Computed values

bcc Li | r2SCAN meta-GGA | atomic volume: 21.0 Å3/atom [measured: volume 21.63 Å³/atom (293 K, diffraction)]
AgY4Ga3 (P4/mmm) | r2SCAN meta-GGA | phonon contribution to the basal-plane electrical resistivity at room temperature: 48.31 μΩ-cm | phonon resistivity ρ_ph parallel to c at room temperature: 38.48 μΩ-cm | electron-phonon interaction constant lambda: 0.331 | conduction-electron mean free path at room temperature: 6.372 nm
BaSrCdP2 (Cmc2_1) | mBEEF (remark: doubtful) | average electron effective mass: 0.27 m_0
CrB-type NiB | DFT-LDA | atomic volume: 7.6 Å3/atom [measured: volume 8.02 Å³/atom (diffraction)]
HgBe3S2Se2 (Pmm2), +0.8% biaxial strain in the (001) plane | DFT (PBEsol) (remark: without LO-TO splitting) | top zone-centre optical mode: 586 cm^-1
GaO (P6_3mc) | WC | E_form: -1.10 eV per atom
ordered Ge0.25Si0.75 (Cc), +3% uniaxial strain along [100] | r2SCAN meta-GGA | density of electronic states g(E) within roughly 0.2 eV on either side of the Fermi level: 0.057 states/eV per atom | E(ε) − E(0): 8.509 meV atom⁻¹ | σ_uniaxial (tensile > 0): 4.744 GPa
BaMg4Sn2Si (P4/mmm) | r2SCAN meta-GGA | density of electronic states g(E) within roughly 0.2 eV on either side of the Fermi level: 0.155 states/eV per atom
GaB4As4Sb (Imm2) | PET-MAD-S 1.6 (machine-learned potential) | bulk modulus B: 109 GPa
CaAl2O4 (P6_322) | r2SCAN meta-GGA | atomic volume: 13.3 Å3/atom [measured: CaAl2O4 (P21/c): volume 12.76 Å³/atom (diffraction)]
ordered GaP0.25As0.75 (Amm2) | r2SCAN meta-GGA | atomic volume: 22.1 Å3/atom
Cu8Ga (I4/mmm) | r2SCAN meta-GGA | crystallographic density D_x: 9.074 g/cm3 | average nearest-neighbor distance: 2.526 angstrom | unit-cell parameter a: 7.623 angstrom | c lattice constant: 3.641 angstrom | average distance from the Cu site to its 12 nearest neighbors: 2.551 angstrom